crystal; space group; system; functional; remark; result; observed
CoLa2Si; R3m, #160; -; DFT-r2SCAN; -; "a-axis lattice constant 4.084 Å; lattice constant c 23.33 Å"; -
In7PAs4Sb2; R3m, #160; neutral Va_{As} (site 3 of 4), vs. pure elements, 42 atoms/cell; DFT (LDA); doubtful: it includes the strain energy of another functional's geometry; ΔEf 2.31 eV; -
Ni2B (311) surface; Fm-3m, #225; d_slab = 8.7 Å; WC; -; calculated E_gap 0.00 eV; bulk Ni2B (I4/mcm): band gap 0 eV (metallic, no gap)
GaCo3Fe2; P-3m1, #164; -; DFT-PBEsol; -; "shear sound speed (polycrystalline) 3.408 km/s; Debye temperature ΘD from the average sound velocity 506.9 K"; -
Zn2Cs2STe2 (110) surface; C2/m, #12; d_slab = 4.1 Å; DFT-PBEsol; -; electron affinity (EA) 1.72 eV; -
Ir3Zn; Imm2; (100) surface, 8.2 Å film; DFT-r2SCAN; doubtful: it includes the strain energy of another functional's geometry; E_surf 2.69 J/m^2; -
GaIr2Hf; Fmmm, #69; -; SOGGA; -; density of states within about 0.4 eV of the Fermi energy 0.230 states/eV per atom; -
In2VO5; Cmcm; (001) surface, 15.4 Å film; DFT-PBEsol; -; E_surf 0.69 J/m^2; -
Zr3Ti3NbN7; R3m; -; DFT-r2SCAN; -; density of states within about 0.4 eV of the Fermi energy 0.392 states/eV per atom; -
La2Ca4As3O2 (101) surface; I4/mmm, #139; d_slab = 13.3 Å; DFT-HSE06; -; density of states within about 0.2 eV of the Fermi energy 0.264 states/eV per atom; -
Sr2Mg6Sn3; P31m; -; DFT-PBEsol; -; density of states within about 0.4 eV of the Fermi energy 0.344 states/eV per atom; -
RhV7; I4/mmm, #139; -; DFT-PBEsol; -; "density of states within about 0.2 eV of the Fermi energy 0.842 states/eV per atom; G_VRH 77.45 GPa; polycrystalline Young's modulus (Hill) 207.7 GPa; C11 308.9 GPa; C12 193.5 GPa; C13 149.0 GPa"; -
cubic Mg2Ge (110) surface; -; d_slab = 9.0 Å; DFT-r2SCAN; -; calculated E_gap 0.61 eV; bulk Mg2Ge (Fm-3m): band gap 0.57 eV (optical indirect gap)
Ti2TaCo3; P4/mmm; -; SevenNet-l3i5 (machine-learned potential); without LO-TO splitting; highest phonon wavenumber at q = 0 (without LO–TO splitting) 179 1/cm; -
Ba4Ir2O9; P-3m1; -; DFT-r2SCAN; -; "density of states within about 0.4 eV of the Fermi energy 0.276 states/eV per atom; spin polarisation near the Fermi level -74.84 %; largest atomic spin magnetic moment 1.147 μB"; -
In2CuAgTeS3; Cm, #8; -; r2SCANh; doubtful: it includes the strain energy of another functional's geometry; enthalpy of mixing ΔH_mix from the I-42m end members AgCuIn2S4 and AgCuIn2Te4 22.90 meV/atom; -
half-Heusler BiPtYb; -; Pd_{Pt}, sublattice concentration 1/16; DFT-PBEsol; -; density of states within about 0.4 eV of the Fermi energy 5.618 states/eV per atom; -
InNi2FeC; P4/mmm, #123; neutral Va_{In}, supercell size: 30 atoms; DFT-r2SCAN; "not the ground state; doubtful: two programs disagree under PBEsol"; "total spin moment per cell 10.23 μB; largest atomic spin magnetic moment 2.361 μB"; -
ZnHg3CdTe5 (100) surface; Imm2, #44; d_slab = 6.8 Å; DFT-HSE06; -; electron affinity (EA) 3.85 eV; -
InCu4Au; F-43m, #216; neutral Au_{In}, vs. pure elements, 24 atoms/cell; optB86b-vdW; doubtful: it includes the strain energy of another functional's geometry; ΔEf 0.25 eV; -
NbGaO4 (010) surface; Pnc2, #30; d_slab = 9.3 Å; optPBE-vdW; doubtful: it includes the strain energy of another functional's geometry; E_surf 1.37 J/m^2; -
Sn3Y3Ge; Cmcm, #63; -; DFT-r2SCAN; -; E_f -0.75 eV per atom; -
Ge23Se; P1, #1; well-separated dopants; PET-OMAD-S (machine-learned potential); doubtful: the cells may differ in a second way, such as a distortion that only some of them made, so their differences needn't come from the stated change; energy of the pair relative to the two isolated defects 0.016 eV; -
BaVRuO6; P312; -; DFT-PBEsol; not the ground state; net magnetic moment μ 0.32 Bohr magnetons per atom; -
In2ZnLaMg; I-4m2, #119; neutral Va_{In}, supercell size: 25 atoms; DFT-r2SCAN; -; "mean outward relaxation of the nearest neighbours around the defect -0.409 Å; maximum change in position of a host atom 0.799 Å"; -
CuRbFCl2; I4/mcm, #140; Br_{F}, sublattice concentration 1/6; DFT-r2SCAN; -; "a-axis lattice constant 7.418 Å; lattice constant c 8.165 Å; average distance from the impurity site to the 2 nearest atoms 2.408 Å; per-atom volume change ΔV/V0 4.166 %"; -
Ga4Co2Fe; I4/mmm, #139; -; BEEF-vdW; doubtful: the run may have ended in a false, metastable or unconverged electronic or spin state; net magnetic moment μ 0.00 Bohr magnetons per atom; -
face-centered cubic Pd; -; Sb_{Pd}, sublattice concentration 1/27; DFT-HSE06; doubtful: it includes the strain energy of another functional's geometry; ΔE_sub -3.11 eV; -
TaPd2; I4/mmm; (001) surface, 4.2 Å film; DFT-PBEsol; -; E_surf 2.37 J/m^2; -
WP2; C2/m, #12; Ta_{W}, sublattice concentration 1/12; DFT-r2SCAN; -; "a-axis lattice constant 8.513 Å; unit-cell edge length b 3.203 Å; lattice constant c 7.465 Å; average distance from the impurity site to the 11 nearest atoms 2.711 Å; per-atom volume change ΔV/V0 0.742 %"; -
ZrBaN2 (100) surface; P4/nmm, #129; d_slab = 8.3 Å; HSE12s; -; E_vac − E_VBM 3.24 eV; -
BeRbCl3; Cmc21, #36; neutral F_{i}, vs. pure elements, 30 atoms/cell; DFT (LDA); doubtful: it includes the strain energy of another functional's geometry; ΔEf -1.57 eV; -